Computed values

Formula  Symmetry  System  measured  Theory  Remark  Result
orthorhombic InAl7N8  Cmmm, no. 65  -  -  GLLB-SC  doubtful  hole effective mass (harmonic mean over directions) 0.887 m_0
monoclinic Sc6AlInN8  P2/m, no. 10  +1% uniaxial strain along [010]  -  DFT (PBE)  -  volume 11.4 Å^3/atom
monoclinic Sn3HfO8  P2, no. 3  -  -  DFT (PBEsol)  -  crystallographic density Dx 7.644 g/cm³; mean NN distance 2.037 angstrom; cell length a 4.808 angstrom; unit-cell edge length b 5.728 angstrom; lattice parameter c 5.227 angstrom; cell angle beta (conventional cell) 90.76 degrees
LaSb5O12  R-3m  +1.5% biaxial strain in the (0001) plane  unstrained LaSb5O12 (R-3m): volume 13.96 Å³/atom (293 K, diffraction)  DFT (PBEsol)  -  volume 14.4 Å^3/atom
orthorhombic TaW4Mo3  Cmmm, no. 65  +1% uniaxial strain along [010]  -  PET-OMat-S (machine-learned potential)  -  volume 16.3 Å^3/atom
orthorhombic PdB  Pnma, no. 62  on the lattice of CoB  -  DFT (PBEsol)  -  electronic density of states near the Fermi level (within about 0.2 eV) 0.225 states/eV per atom
Sr2HfTiO6  I4/m  -  -  DFT (r2SCAN)  -  volume 12.8 Å^3/atom
orthorhombic Na2MnCl4  Pbam, no. 55  -3% uniaxial strain along [001]  Na2MnCl4 (Pbam): a = 6.93, b = 11.86, c = 3.86 Å (diffraction, on the paper's own axes); unstrained Na2MnCl4 (Sr2PbO4 type, Pbam): density 2.54 g/cm³ (single crystal, X-ray density)  DFT (PBE)  -  cell length a 6.987 angstrom; unit-cell edge length b 12.23 angstrom; lattice parameter c 3.756 angstrom; crystallographic density Dx 2.511 g/cm³; mean NN distance 2.617 angstrom; shortest Mn–X distance (X in the first shell) 2.520 angstrom